First-principles data

With r²SCAN+rVV10, we obtain for magnetite (Fe$_{3}$O$_{4}$) (under uniaxial strain of -3% in the [001] direction) a total magnetic moment per atom of 2.00 μB/atom. Experiment gives unstrained Fe3O4 (spinel, Fd-3m) a saturation moment per atom of 0.6 μB. With PBEsol, we obtain for Ba$_{2}$ScLiO$_{4}$ (space group P4/mmm, tetragonal) an elastic modulus C$_{13}$ of 32.51 GPa, an elastic modulus C$_{33}$ of 144.5 GPa, an elastic modulus C$_{44}$ of 5.88 GPa and a VRH Poisson's ratio of 0.352. With HISS+SOC, we obtain for Li$_{2}$TlSbO$_{4}$ (space group I-42m, tetragonal) a V/N of 14.3 Å³/atom. With rVV10, we obtain for MgPb2I6 (space group C2/m) (-1.5% uniaxial strain along [010]) a V/N of 40.4 Å³/atom. Calculations on Mg$_{2}$AuAg (space group P4/mmm, tetragonal) with PBEsol (remark: without LO-TO splitting) yield a highest Γ-point phonon frequency of 264 cm-1. Calculations on Y$_{3}$Zr$_{2}$N$_{4}$ (space group P-3m1, trigonal) with PET-OMAD-S (machine-learned potential) yield a V/N of 14.7 Å³/atom. Calculations on Cs$_{3}$RbNa$_{2}$Sb$_{2}$ (space group P3m1, trigonal) with SG4 yield a CBM effective mass of 0.14 mₑ. With PBEsol, we obtain for NiCu$_{2}$Al (space group P4/mmm, tetragonal) (remark: without LO-TO splitting) a highest Γ-point phonon frequency of 321 cm-1. With HSE06, we obtain for Ge$_{5}$SSe$_{2}$Te$_{2}$ (space group Cm, monoclinic) a V/N of 24.7 Å³/atom. With EAM (force field), we obtain for ZrTiMoPd (space group F-43m, cubic) an isotropic aggregate V$_{P}$ of 5.197 km s⁻¹, a transverse wave speed c$_{T}$ in a polycrystalline solid of 2.209 km s⁻¹ and an elastic-constant Debye temperature T$_{D}$ of 283.4 K. Calculations on beta-WB (space group Cmcm) (+1% uniaxial strain along [001]) with PET-MAD-S 1.6 (machine-learned potential) yield a V/N of 10.4 Å³/atom. When unstrained WB (I41/amd) is measured, the volume is 10.27 Å³/atom (diffraction). Calculations on CaAgGe (space group P6$_{3}$/mmc, hexagonal) with GAM (remark: doubtful: it relaxed to a cell whose proportions differ from the given one's by over 8%) yield an average DOS within approximately ±0.2 eV of the Fermi level of 0.402 states/eV per atom. Calculations on Mg$_{2}$AgZn$_{2}$Hg (space group C2/m, monoclinic) (+0.75% biaxial strain parallel to (001)) with PET-OMat-S (machine-learned potential) yield a total energy per atom referenced to zero strain of 0.637 meV/atom and a mean in-plane stress σ$_{∥}$ (positive = tensile) of 0.710 GPa. With r2SCAN, we obtain for In$_{3}$Al$_{2}$N$_{2}$P$_{3}$ (space group R3m, rhombohedral) (under uniaxial strain of +2.4% in the [1-100] direction) a total energy per atom referenced to zero strain of 3.921 meV/atom and a uniaxial stress (+ tensile, − compressive) of 2.869 GPa. With PBEsol, we obtain for BeZn$_{2}$O$_{3}$ (space group Imm2, orthorhombic) a frequency of the lowest Γ-point optical mode (negative values denote imaginary frequencies) of 116.2 cm-1. With r²SCAN+D3(BJ), we obtain for InSb3Se2Te4 (space group R3m) a mass density of 6.255 g/cm³, an average distance from each atom to its closest neighbor of 2.951 Å, a unit cell dimension a of 4.191 Å, a c lattice constant of 60.13 Å and an average distance from the In site to its 6 nearest neighbors of 2.914 Å. With r2SCAN, we obtain for Si$_{5}$Ge$_{3}$Sn$_{2}$ (space group R3m, rhombohedral) (at 4 GPa) a unit cell dimension a of 3.985 Å, a c lattice constant of 49.04 Å, a mass density of 4.400 g/cm³, an average distance from each atom to its closest neighbor of 2.398 Å, a min. Ge–1NN distance of 2.363 Å and a distance from Ge to its farthest first-shell neighbor of 2.600 Å. With SevenNet-0 (machine-learned potential), we obtain for LiKMoO$_{4}$ (space group I-4, tetragonal) (remark: without LO-TO splitting) a highest Γ-point phonon frequency of 856 cm-1. With AM05, we obtain for AlB$_{2}$P$_{2}$As (space group I-4m2, tetragonal) (-1% biaxial strain parallel to (001)) a total energy per atom referenced to zero strain of 2.287 meV/atom and a mean in-plane stress σ$_{∥}$ (positive = tensile) of -2.485 GPa. Calculations on Ni3Sn4 (space group C2/m) (+1.2% shear strain between [010] and [100]) with PET-OMat-S (machine-learned potential) (remark: without LO-TO splitting) yield a highest Γ-point phonon frequency of 239 cm-1. With HSE06, we obtain for Mg$_{2}$CdZn$_{3}$Te$_{6}$ (space group P3m1, trigonal) (under biaxial strain of +2.4% in the (0001) plane, other dimensions fixed) a calculated band gap E$_{g}$ of 1.91 eV. Calculations on Zn$_{4}$GaSi (space group Pmmm, orthorhombic) (in the Zn$_{4}$GaAl lattice) with PBEsol yield an average DOS within approximately ±0.2 eV of the Fermi level of 0.320 states/eV per atom, a Drude plasma energy ħω_p averaged over directions of 10.27 eV and a mean ρ$_{0}$ × λ over crystal directions of 6.662 10⁻¹⁶ Ω m². Calculations on Mo$_{4}$Si$_{2}$CN (space group P-3m1, trigonal) with PET-OMat-S (machine-learned potential) yield a frequency of the lowest Γ-point optical mode (negative values denote imaginary frequencies) of 62.85 cm-1. Calculations on Ti$_{3}$In$_{2}$Al (space group P4/mmm, tetragonal) with PBEsol yield a bulk resistivity × MFP, c direction of 22.51 10⁻¹⁶ Ω m², a VRH Poisson's ratio of 0.273, an isotropic aggregate V$_{P}$ of 5.528 km s⁻¹, a transverse wave speed c$_{T}$ in a polycrystalline solid of 3.090 km s⁻¹ and an elastic-constant Debye temperature T$_{D}$ of 394.1 K. Calculations on TlMgGaCl$_{6}$ (space group P312, trigonal) (in the TlMgInCl$_{6}$ lattice) with PBEsol yield a frequency of the lowest Γ-point optical mode (negative values denote imaginary frequencies) of 31.54 cm-1, an ε$_{∞}$ (isotropic average) of 3.231, a long-wavelength index of refraction (isotropic average) of 1.797 and an optical anisotropy Δn (n$_{e}$ − n$_{o}$) of -0.010. Calculations on Ta$_{4}$Nb$_{4}$NiPd$_{3}$ (space group I4mm, tetragonal) (at 6 GPa) with optB88-vdW yield an average DOS within approximately ±0.4 eV of the Fermi level of 0.761 states/eV per atom. Calculations on Cd3ZnS3Se (space group P3m1) with r2SCAN yield a unit cell dimension a of 4.103 Å, a c lattice constant of 13.56 Å, a mass density of 4.854 g/cm³ and an average distance from each atom to its closest neighbor of 2.482 Å. Calculations on RuIr$_{2}$ (space group Cmcm, orthorhombic) with r²SCAN+SOC yield a V/N of 14.0 Å³/atom. Calculations on YGaH6 (space group R-3m) (-1% biaxial strain in the (0001) plane) with HISS yield a frequency of the lowest Γ-point optical mode (negative values denote imaginary frequencies) of -576.5 cm-1. Calculations on MgTaIr$_{2}$ (space group P4/mmm, tetragonal) with mBEEF yield a heat of formation of -0.58 eV atom⁻¹. With PET-OMat-S (machine-learned potential), we obtain for LaPtAlSi2 (space group I4mm) a heat of formation of -0.84 eV atom⁻¹. With r2SCAN, we obtain for LaAg$_{2}$Au$_{2}$ (space group Immm, orthorhombic) an average DOS within approximately ±0.4 eV of the Fermi level of 0.399 states/eV per atom and a highest Gamma-point phonon wavenumber of the calculated cell of 188.4 cm-1.